Calculated properties

We ran r2SCAN on Mg5ZnN4 (Pmmn) (remark: without LO-TO splitting) and found that its highest Γ-point phonon frequency is 626 1/cm.
We ran r2SCAN on CsPaF₆ (R3̄) (remark: without LO-TO splitting) and found that its highest Γ-point phonon frequency is 592 1/cm.
We ran r²SCAN+rVV10 on Ba₂(H₂PO₃)₂(C₂O₄) (C2/c) (remark: without LO-TO splitting) and found that its highest Γ-point phonon frequency is 2942 1/cm.
We ran r2SCAN on LiCaAlF6 (P-31c) (remark: without LO-TO splitting) and found that its highest Γ-point phonon frequency is 711 1/cm.
When LiAlSi (F-43m) is calculated with r2SCAN (remark: without LO-TO splitting), the highest Γ-point phonon frequency is 376 1/cm.
We ran r2SCAN on HoFe₂B₂ (I4/mmm) (remark: has imaginary modes; without LO-TO splitting) and found that its highest Γ-point phonon frequency is 554 1/cm.
We ran r2SCAN on Ca₂OsO₆ (P4₂/mnm) (remark: without LO-TO splitting) and found that its highest Γ-point phonon frequency is 847 1/cm.
We ran r2SCAN on LaMnN2 (Pmmn) (remark: without LO-TO splitting) and found that its highest Γ-point phonon frequency is 627 1/cm.
We ran r²SCAN+U on CrTiF₆ (P1̄) (remark: without LO-TO splitting) and found that its highest Γ-point phonon frequency is 606 1/cm.
We ran r2SCAN on LaSn (Cmcm) (remark: without LO-TO splitting) and found that its highest Γ-point phonon frequency is 142 1/cm.
When BaBiO3 (breathing-distorted perovskite, C2/m) is measured, the highest zone-centre phonon is 565 cm⁻¹ (Raman scattering). We ran r2SCAN on low-temperature monoclinic barium bismuth oxide (P2₁/c) (remark: without LO-TO splitting) and found that its highest Γ-point phonon frequency is 568 1/cm.
When YPd2B2C (I4/mmm) is calculated with r2SCAN (remark: without LO-TO splitting), the highest Γ-point phonon frequency is 1359 1/cm.
We ran r²SCAN+U on Mn(SeO3)2 (P21/c) (remark: without LO-TO splitting) and found that its highest Γ-point phonon frequency is 828 1/cm.
When Bi₆NbO₁₂ (R3̄) is calculated with r2SCAN (remark: has imaginary modes; without LO-TO splitting), the highest Γ-point phonon frequency is 743 1/cm.
We ran r2SCAN on La₂Co₂AlC (Immm) (remark: without LO-TO splitting) and found that its highest Γ-point phonon frequency is 825 1/cm.
We ran r2SCAN on Zn2ScSbO6 (R3) (remark: without LO-TO splitting) and found that its highest Γ-point phonon frequency is 720 1/cm.